Calculated properties

tetragonal Co₂FeNPd (space group P4/mmm) | DFT-r2SCAN | atomic volume 11.1 A^3/atom
orthorhombic Al₆Nb₂Ta₃ (space group Cmmm) | PET-OMAD-S (machine-learned potential) | atomic volume 16.3 A^3/atom
K3NbO8 (space group I-42m) | DFT-r2SCAN | atomic volume 15.0 A^3/atom
trigonal CoCuH₆K₂ (space group P-3m1) | vdW-DF3-opt1 | atomic volume 12.0 A^3/atom
Pt3Si (space group C2/m), +0.75% biaxial strain in the (001) plane | DFT-PBEsol | atomic volume 14.7 A^3/atom
tetragonal MgPb₄SSe₄ (space group I4/m), pressurized to 3 GPa | DFT-HSE06 | atomic volume 25.8 A^3/atom
cubic Ge₂O₆PbSr (space group Fm-3m), uniaxially strained by -1.5% along [111] | DFT-HSE06 | atomic volume 11.0 A^3/atom
monoclinic FeGaMn₄ (space group C2/m) | DFT-PBEsol (remark: doubtful) | atomic volume 11.3 A^3/atom
La4PdO7 (space group C2/m), +0.5% uniaxial strain along [001] | PET-OMAD-S (machine-learned potential) | atomic volume 15.3 A^3/atom [observed: unstrained La4PdO7 (C2/m): volume = 15.51 Å³/atom (diffraction)]
orthorhombic Ag₅Si (space group Amm2), uniaxially strained by +1% along [100] | PET-MAD-S 1.6 (machine-learned potential) | atomic volume 17.0 A^3/atom
monoclinic AsBa₂InSn (space group P2₁/m) | DFT-PBEsol | atomic volume 33.8 A^3/atom
tetragonal BaLaMnO₄ (space group I4mm) | DFT-PBEsol | atomic volume 13.9 A^3/atom
trigonal ReS₂Se₂Sn (space group P-3m1) | DFT (LDA) | atomic volume 20.2 A^3/atom
cubic MnO₈Zn₆ (space group Fm-3m) | MACE-MPA-0 (machine-learned potential) | atomic volume 10.7 A^3/atom
delta-TiH2 (space group Fm-3m), +1% uniaxial strain along [110] | DFT-PBEsol | atomic volume 6.9 A^3/atom [observed: unstrained TiH2 (Fm-3m): volume = 7.25 Å³/atom (diffraction)]
rhombohedral AgCr₆Se₈ (space group R-3) | PET-OMat-S (machine-learned potential) | atomic volume 18.5 A^3/atom
monoclinic HgPb₂Sn₂Te₅ (space group Cm) | PET-OMat-S (machine-learned potential) | atomic volume 33.2 A^3/atom
trigonal KMoO₆Os (space group P312) | SCAN | atomic volume 15.2 A^3/atom
NbSn4S6Se4 (space group P3m1) | r2SCAN+D3(BJ) | atomic volume 23.5 A^3/atom
trigonal Mn₂SrTe₃ (space group P-3m1) | DFT-PBEsol (remark: not the ground state) | atomic volume 27.0 A^3/atom
tetragonal AsPt₂Sr (space group I-42d) | DFT-HSE06 | atomic volume 26.5 A^3/atom
YPdAu4 (space group F-43m) | r2SCAN-L | atomic volume 19.5 A^3/atom
orthorhombic Al₂B₃In₃P₈ (space group P222), -1% biaxial strain parallel to (010) | DFT-PBEsol | atomic volume 18.1 A^3/atom
rhombohedral ordered Mg₀.₂₅Cd₀.₇₅Se₀.₂₅Te₀.₇₅ (space group R3m) | PET-OMAD-S (machine-learned potential) | atomic volume 32.3 A^3/atom
rhombohedral C₃SbTi₄ (space group R-3m) | PET-OMAD-S (machine-learned potential) | atomic volume 12.2 A^3/atom
orthorhombic MoRu₃ (space group Pmm2), uniaxially strained by -1% along [010] | DFT-r2SCAN | atomic volume 14.0 A^3/atom
orthorhombic Ge₂HfPd₄Si₂Zr₂ (space group Immm) | HSEsol | atomic volume 16.0 A^3/atom
monoclinic AuCu₄Sn (space group C2) | DFT-PBEsol | atomic volume 14.0 A^3/atom
triclinic Ag₂Mo₂O₇, -1% biaxial strain parallel to (100) | DFT-PBEsol | atomic volume 13.2 A^3/atom [observed: unstrained Ag2Mo2O7 (P-1): volume = 13.36 Å³/atom (diffraction)]
tetragonal Si₂WZr₂ (space group P4/mbm), +2.4% biaxial strain parallel to (001) | rev-vdW-DF2 | atomic volume 17.4 A^3/atom
thortveitite-type Ge₂O₇Sc₂ | DFT (LDA) | atomic volume 12.2 A^3/atom
hexagonal Co₇Pd (space group P-6m2), +1% biaxial strain parallel to (10-10) | MACE-MPA-0 (machine-learned potential) | atomic volume 11.7 A^3/atom